compound; space group; system; theory; remark; V/N [Å³ per atom]; experiment
Al5N4As; I-4m2; -; DFT-HSE06; -; 12.2; -
CsRbK2I4; P2/m, No. 10; at 4 GPa; SevenNet-0 (machine-learned potential); -; 40.3; -
SrGa4O7; C2/c, No. 15; -; CHGNet 0.3.0 (machine-learned potential); -; 14.8; volume = 14.11 Å³/atom (diffraction)
InB3AsPSb2; P1; -; DFT-r2SCAN; -; 18.4; -
Y3Zn2CdIn6; C2/m; +2% uniaxial strain along [010]; PET-OMAD-S (machine-learned potential); -; 22.5; -
ScGaAl2N4; Cmmm, No. 65; at 4 GPa; DFT-PBEsol; -; 9.2; -
Si5GeSn4; I-4m2, No. 119; at 2 GPa; SCAN; -; 25.3; -
BaSrBi2S5; Cm, No. 8; -; SevenNet-l3i5 (machine-learned potential); -; 30.0; -
cubic perovskite BaMoO3; Pm-3m; -1% uniaxial strain along [111]; PET-OMAD-S (machine-learned potential); -; 12.9; -
Zn3PtSn8; Pm-3m, No. 221; -; SevenNet-l3i5 (machine-learned potential); -; 25.4; -
K2Ga2S2TeSe; Pm, No. 6; -; DFT-r2SCAN; -; 32.3; -
Mg4SbAs7; P1; -; DFT-PBEsol; -; 27.6; -
ThSe2Cl2; C2/m, No. 12; -3% biaxial strain in the (001) plane; r²SCAN+D3(BJ); -; 28.5; -
LiScAlBiO6; R3, No. 146; -; BEEF-vdW; -; 11.4; -
CdAl4P4S; R3m; -; BEEF-vdW; -; 21.7; -
CsGaSe2; C2/c; at 2 GPa; MACE-MPA-0 (machine-learned potential); -; 32.3; -
Nb2VAu2; I4/mmm; -; MACE-MPA-0 (machine-learned potential); -; 17.1; -
Y6SnGeC2; Fm-3m; -; DFT-r2SCAN; -; 22.8; -
GeSnSSe; Cm, No. 8; -; DFT-PBEsol; -; 22.9; -
Hf3TiP4; P3m1, No. 156; at 7.5 GPa; DFT-HSE06; -; 16.5; -
Nb (niobium); Im-3m, No. 229; -0.75% uniaxial strain along [001]; GFN1-xTB (tight binding); -; 19.1; unstrained Nb (Im-3m): volume = 18.56 Å³/atom (diffraction)
K2Ti2O5 (potassium dititanate); C2/m, No. 12; -; r²SCAN+D3(BJ); -; 15.3; -
Sr3La3AlGa2Si3; C2, No. 5; -; DFT-HSE06; -; 28.3; -
InGaSe2; P3m1, No. 156; at 1.5 GPa; rVV10; -; 26.8; -
SnSi2; Imma, No. 74; -1.5% biaxial strain in the (001) plane; DFT-r2SCAN; -; 23.9; -
chalcopyrite BeGeN2; -; -; DFT-r2SCAN; -; 9.2; -
Pb3Ge5; Amm2, No. 38; +0.75% biaxial strain in the (010) plane; PET-OMat-S (machine-learned potential); doubtful: it relaxed to a cell whose proportions differ from the given one's by over 8%; 31.0; -
Y2SSe2; Immm; +1.5% biaxial strain in the (100) plane; PET-OMAD-S (machine-learned potential); -; 27.4; -
NiCuAl2; P4/mmm, No. 123; -; DFT-PBEsol; -; 12.2; -
CsPbO6I; P312, No. 149; at 5 GPa; DFT-r2SCAN; -; 17.5; -
Zn6SeS5; P31m, No. 157; -; PET-OMat-S (machine-learned potential); -; 20.8; -
Na4GaICl4; C2/m, No. 12; -; DFT-r2SCAN; -; 25.5; -